YB2C2 (P4/mbm), neutral C vacancy, 40-atom cell
functional: r2SCAN
density of states within about 0.4 eV of the Fermi level: 0.172 states/eV per atom

WSSe (P-3m1), sheet, 1 layer
functional: PBE+D3(BJ)
calculated band gap: 1.79 eV
experimental value: WSSe (P3m1): optical gap = 1.9 eV (film, 1 layer, 0 K, photoluminescence)

monoclinic Y2Al4InGaN8 (C2/m)
functional: PET-OMat-S (machine-learned potential)
formation energy: -0.88 eV per atom

(001)-oriented rock-salt RbF surface (Fm-3m), 16.8 Å film
functional: SevenNet-l3i5 (machine-learned potential)
surface energy: 0.16 J/m²

Zr3SiO8 (Cmmm), Bi substituting for Zr (site 2 of 2), 1 in 6
functional: HSE06
calculated widest gap near the Fermi level: 2.540 eV
calculated gap between filled and empty levels: 0.000 eV

rhombohedral Al2PAs (R3m), neutral vacant Al site (VAl) (next to 3 As and 1 P), under +1% of biaxial strain in the (0001) plane ({111} on the underlying cubic axes), 64-atom cell
functional: PBE+D3(BJ)
remark: doubtful: the moment doesn't fit the electron count, so bands are partly filled on this k-mesh
net spin moment of the cell: 1.5 μB
largest spin moment on one atom: 0.169 μB

(110)-oriented tetragonal SnSiGe2 surface (I-42d), 8.3 Å film, hydrogen-capped
functional: HSE06@PBE
calculated band gap: 1.58 eV

orthorhombic Cs2O (Pnnm)
functional: PBEsol
lattice constant a: 6.379 Å
lattice constant b: 7.063 Å
lattice constant c: 4.202 Å
density: 4.943 g/cm³
mean distance to the nearest neighbour: 2.778 Å
shortest distance between two atoms: 2.778 Å
experimental value: Cs2O (hexagonal, R-3m): density = 4.65 g/cm³ (298 K)

zinc-blende GaBi, neutral Ga antisite on the Bi site (GaBi), 32-atom cell
functional: PBE
mean outward shift of the defect site's first shell of neighbours: -0.269 Å
largest shift of a host atom: 0.269 Å

(11-20)-oriented wurtzite InN surface, 7.1 Å film
functional: SevenNet-l3i5 (machine-learned potential)
surface energy: 1.21 J/m²

(001)-oriented cubic TaAl12 surface (Im-3), 11.5 Å film
functional: PBEsol
work function: 4.19 eV

trigonal PdCo2Si6 (P-3m1)
functional: PBE
density of states within about 0.2 eV of the Fermi level: 0.261 states/eV per atom

(111)-oriented α-CaF2 surface, 9.4 Å film
functional: r2SCAN
mean distance to the nearest neighbour: 2.344 Å
distance between the film's outermost nuclei: 7.855 Å
shortest distance between two atoms: 2.339 Å

orthorhombic TaPtSi2 (Pmn21)
functional: PBE
remark: doubtful: it includes the strain energy of another functional's geometry
formation energy: -0.38 eV per atom

cubic Al3InSb4 (P-43m)
functional: PBEsol
calculated widest gap near the Fermi level: 0.832 eV
calculated gap between filled and empty levels: 0.832 eV

rhombohedral Hf2CO (R-3m)
functional: LDA
density of states within about 0.4 eV of the Fermi level: 0.278 states/eV per atom